Simulation summary

Q: What does DFT (PBEsol) give for rhombohedral Ag6 F8 Sr1 (R3̄, rhombohedral) (uniaxial strain ∥ [11̄00]: +3%)?
A: The lattice constant c is 9.313 Å, the volumetric mass density is 6.420 g/cm^3, the mean nearest-neighbor separation is 2.247 Å, the shortest F–neighbor distance in the first coordination shell is 2.222 Å, the longest center-to-vertex distance in the F coordination polyhedron is 2.836 Å and the average lateral strain is -1.381 %.

Task: estimate the hybrid DFT (HSE06) result for rhombohedral Cd3 Se1 Te3 Zn1 (R3m, rhombohedral).
Answer: computed E_g (direct) 1.270 eV

Q: What does TPSSh give for rhombohedral Ba2 La1 Se6 Ta1 (R3̄, rhombohedral)?
A: The computed bandgap energy is 1.28 eV.

Q: What does PET-MAD-S 1.6+D3(BJ) (machine-learned potential) give for monoclinic As3 Nb3 P1 Sb2 Ta3 (C2, monoclinic) ((001) in-plane biaxial strain of -2.25%, no out-of-plane cell relaxation)?
A: The energy difference ΔE with respect to the unstrained lattice is 25.13 meV per atom and the mean in-plane stress (negative in compression) is -10.39 GPa.

Q: What does r2SCAN+rVV10 give for tetragonal Bi1 Sb1 Sc2 Zr2 (I4mm, tetragonal) (lattice parameters set to Sc₂Ti₂BiSb values)?
A: The electronic density of states near the Fermi level (within about 0.2 eV) is 0.850 states/eV per atom.

Q: What does DFT (PBEsol) give for Ag2MnGeS4 (I-4)?
A: The volume is 21.1 Å³/atom.

Task: estimate the r2SCAN+D3(BJ) result for monoclinic S1 Sb2 Se1 Te1 (P2₁/m, monoclinic) ((010) in-plane biaxial strain of +3%, no out-of-plane cell relaxation) (remark: without LO-TO splitting).
Answer: maximum zone-center phonon frequency (no LO-TO splitting) 278 1/cm

Q: What does DFT (PBEsol) give for tetragonal Be1 Hg4 Se5 (I4̄, tetragonal)?
A: The single-crystal elastic constant C44 is 26.90 GPa, the Poisson's ratio ν_H in the Hill approximation is 0.349, the polycrystalline longitudinal elastic wave velocity v_l is 3.220 km s⁻¹, the speed of sound (shear waves, polycrystal) is 1.550 km s⁻¹ and the Debye temperature from elastic constants is 175.5 K.

Task: estimate the MACE-MPA-0 (machine-learned potential) result for tetragonal Co2 Ru1 V1 (P4/mmm, tetragonal).
Answer: B_0 245 GPa

Q: What does PBEsol+DMFT give for TiIrAl3 (P3m1)?
A: The largest lasting magnetic moment of any d shell in the paramagnetic regime is 0.232 μ_B, the largest instantaneous d-shell magnetic moment is 1.655 μ_B and the quasiparticle mass renormalization is 1.147.

Q: What does hybrid DFT (HSE06) give for tetragonal Ir1 Rh1 Sc1 Si2 (I4̄m2, tetragonal)?
A: The formation enthalpy is -1.20 eV/atom.

Task: estimate the OFR2 result for orthorhombic Ge1 Pt1 Si1 (Pmn2₁, orthorhombic).
Answer: electronic density of states near the Fermi level (within about 0.2 eV) 0.363 states/eV per atom

In experiments on unstrained HfB2 (P6/mmm), the volume is 9.90 Å³/atom (diffraction).
Task: estimate the hybrid DFT (HSE06) result for AlB2-type HfB2 (P6/mmm) (+2.25% biaxial strain in the (10-10) plane).
Answer: volume 10.3 Å³/atom

Q: What does DFT (PBEsol) give for tetragonal Al1 Nb1 O6 Sr2 (I4/m, tetragonal) (uniaxial strain ∥ [110]: -2.4%)?
A: The energy difference ΔE with respect to the unstrained lattice is 5.608 meV per atom and the longitudinal stress in uniaxial tension (+) or compression (−) is -6.548 GPa.

Q: What does PBEsol on HSE06 bands + SOC give for trigonal S1 Te1 Zn2 (P3m1, trigonal) (uniaxial strain ∥ [0001]: -1.5%)?
A: The spherically averaged electron mobility μ_n (300 K) is 396.5 cm²/(V s), the electron mobility parallel to the applied stress at 300 K is 443.3 cm²/(V s), the mean transverse electron mobility (⊥ to the loading axis, 300 K) is 373.2 cm²/(V s), the hole mobility at 300 K averaged over x, y and z is 137.1 cm²/(V s), the 300 K mobility of holes in the loading direction is 30.60 cm²/(V s) and the average μ_h normal to the stress axis at 300 K is 190.4 cm²/(V s).

Q: What does AM05 give for RbLi2BiBr3Cl3 (P1) (remark: doubtful)?
A: The hole effective mass m_h* harmonically averaged over directions is 2.518 m0.

Q: What does MACE-MPA-0 (machine-learned potential) give for tetragonal Cd5 S2 Te3 (I4̄m2, tetragonal)?
A: The formation enthalpy is -0.53 eV/atom.

As measured, CdAl2O4 (Fd-3m) has a formation enthalpy of -2.838 eV/atom (298 K, Kubaschewski's thermochemical tables).
Q: What does mBEEF give for spinel CdAl₂O₄?
A: The formation enthalpy is -2.69 eV/atom.

Task: estimate the DFT (r2SCAN) result for trigonal Cd1 Mg2 Se4 Zn1 (P3m1, trigonal).
Answer: hole effective mass m_h* harmonically averaged over directions 0.483 m0

Q: What does TM give for tetragonal Ag1 In2 Sb1 Te2 (I4̄m2, tetragonal)?
A: The volume is 33.6 Å³/atom.

Task: estimate the vdW-DF-cx result for tetragonal Cu1 Rh1 W2 (I4/mmm, tetragonal).
Answer: volume 14.1 Å³/atom

Q: What does GFN1-xTB (tight binding) give for Nb7Au (P4/mmm)?
A: The G_H is 39.11 GPa, the E_VRH is 105.4 GPa, the single-crystal elastic constant C11 is 136.9 GPa, the single-crystal elastic constant C12 is 94.79 GPa, the single-crystal elastic constant C13 is 108.1 GPa and the single-crystal elastic constant C33 is 151.2 GPa.

Task: estimate the r2SCAN-L result for monoclinic Al1 As1 B3 N3 (Pm, monoclinic).
Answer: volume 10.1 Å³/atom

Task: estimate the DFT (r2SCAN) result for tetragonal Co2 Fe8 Ge1 Sn1 (I4/mmm, tetragonal).
Answer: volume 12.6 Å³/atom

Q: What does PBEsol+D3(BJ) give for Mg2CdZn2Se5 (R3m) (+0.5% biaxial strain in the (0001) plane)?
A: The energy difference ΔE with respect to the unstrained lattice is 0.351 meV per atom and the mean in-plane stress (negative in compression) is 0.452 GPa.

Q: What does DFT (PBEsol) give for cubic InN (-3% (110) biaxial strain)?
A: The minimum optical phonon frequency ω_min at the Γ point (imaginary modes negative) is 468.0 1/cm.

Task: estimate the DFT-LDA result for rhombohedral Al1 As1 S1 Zn1 (R3m, rhombohedral) (remark: doubtful: it includes the strain energy of another functional's geometry).
Answer: formation enthalpy -0.67 eV/atom

Task: estimate the hybrid DFT (HSE06) result for In3As2 (R-3m).
Answer: minimum optical phonon frequency ω_min at the Γ point (imaginary modes negative) 53.20 1/cm

Task: estimate the DFT (r2SCAN) result for hcp Al (P6₃/mmc, hexagonal) (uniaxial strain ∥ [0001]: +0.8%).
Answer: minimum optical phonon frequency ω_min at the Γ point (imaginary modes negative) 158.0 1/cm

Task: estimate the r2SCAN+D3(BJ) result for monoclinic Mo3 S3 Se2 Te1 (Cm, monoclinic) (+1.5% (001) biaxial strain).
Answer: computed E_g (direct) 1.296 eV

Task: estimate the DFT-LDA result for cubic As1 Au1 Ca1 Sr1 (F4̄3m, cubic) (remark: without LO-TO splitting).
Answer: maximum zone-center phonon frequency (no LO-TO splitting) 166 1/cm

Q: What does DFT (r2SCAN) give for trigonal H2 S1 Se1 Y2 (P3̄m1, trigonal)?
A: The minimum optical phonon frequency ω_min at the Γ point (imaginary modes negative) is 124.1 1/cm, the direction-averaged optical dielectric constant is 7.292, the directionally averaged long-wavelength refractive index is 2.700 and the extraordinary minus ordinary refractive index is -0.070.